Formula; Space group; Theory; Remark; Cell volume per atom [A^3/atom]; measured
Al8Ga4PtPdLa2; #139; rMS-RPBEl; doubtful: the cell isn't fully relaxed; 19.1; -
ZnSb2; P43212; r2SCAN; -; 31.2; -
Al2InAs3; #31; PBEsol; -; 24.5; -
ordered YIn0.2Al0.8; #123; PET-OMAD-S (machine-learned potential); -; 23.2; -
Ga3In2As4Sb; #119; r2SCAN; -; 26.2; -
In3Pd4Hf; #139; SevenNet-0 (machine-learned potential); doubtful: it relaxed to a cell whose proportions differ from the given one's by over 8%; 18.1; -
CrWNb2C2; #99; PET-OMat-S (machine-learned potential); -; 12.5; -
PdNi2CoZr2Ge3; #38; HSE12s; -; 14.6; -
Bi3GaAl2Cs3H3; #146; HSE06; -; 30.4; -
SnAg; #194; SevenNet-l3i5 (machine-learned potential); -; 23.9; -
In2PdIrBa; #129; r2SCAN; -; 24.1; -
Ni2SeTe2; #2; r2SCAN; -; 20.6; -
AlKSe2; #15; PBEsol; -; 29.1; -
ZnO; Cm; PBEsol; -; 11.9; ZnO (P63mc): volume 11.90 Å³/atom (298 K, diffraction)
Ga3NAsSb; #44; r2SCAN; -; 20.1; -
Al2Ga2Co3; #166; PBEsol; -; 12.8; -
Pb2Mn; #140; MACE-MPA-0 (machine-learned potential); not the ground state; 24.5; -
PdSr2Ge2; #12; r2SCAN; -; 25.9; -
ordered CuI0.25Cl0.75; #215; LDA; -; 20.0; -
AuInTe2; Pccm; rVV10; -; 33.7; -
Ti2ScCaBa2O9; #164; SevenNet-0 (machine-learned potential); -; 13.2; -
PbZnYb; #186; PBEsol; -; 23.3; -
BaTeS3; #62; PBEsol; -; 26.9; -
chalcopyrite GaAgSe2; -; PET-MAD-S 1.6+D3(BJ) (machine-learned potential); -; 24.4; volume 24.42 Å³/atom (diffraction)
VCsO3; #57; PBEsol; -; 19.0; volume 19.11 Å³/atom (diffraction)
Sr4SiGeO8; #7; r2SCAN; -; 14.5; -
ZnBaO2; #63; HSE06; -; 15.5; ZnBaO2 (P3121): volume 17.00 Å³/atom (diffraction)
CuSrGe; #109; PET-OMat-S (machine-learned potential); -; 23.5; -
vacancy-ordered double perovskite Cs2TeCl6; Fm-3m; r2SCAN; -; 32.6; volume 31.65 Å³/atom (diffraction)
HfNb2Sn; P21/m; r2SCAN; -; 20.2; -
Ni2Ge3O8; #12; MACE-MPA-0 (machine-learned potential); -; 10.7; -
Al2ZnSe2S2; #111; SevenNet-l3i5 (machine-learned potential); -; 22.8; -